DFT results

At the OFR2 level, In6N4PAs [P3m1] shows a volume of 18.8 Å³/atom.
At the hybrid DFT (HSE06) level, Al5Sb3Te3 [Pmm2] (+1.5% biaxial strain parallel to (001)) shows a volume of 31.5 Å³/atom.
According to EAM (force field), L10 CoPt (+0.5% uniaxial strain parallel to [001]) has a volume of 12.9 Å³/atom. Experiment gives unstrained CoPt (P4/mmm) a volume of 13.34 Å³/atom (diffraction).
At the MEAM (force field) level, CsCl-type YPd shows a volume of 20.9 Å³/atom.
At the PET-OMat-S (machine-learned potential) level, Ga2Sb2Te5Se [P1] shows a volume of 34.8 Å³/atom.
According to DFT (PBEsol), CdZn4SeTe4 [Imm2] has a volume of 27.9 Å³/atom.
At the PET-OMat-S (machine-learned potential) level, UAsTe [P4/nmm] shows a volume of 25.2 Å³/atom. In the lab, it shows a volume of 25.36 Å³/atom (diffraction).
At the PET-OMAD-S (machine-learned potential) level, In4N2PAs [Pmm2] (pressurized to 4.5 GPa) shows a volume of 19.7 Å³/atom.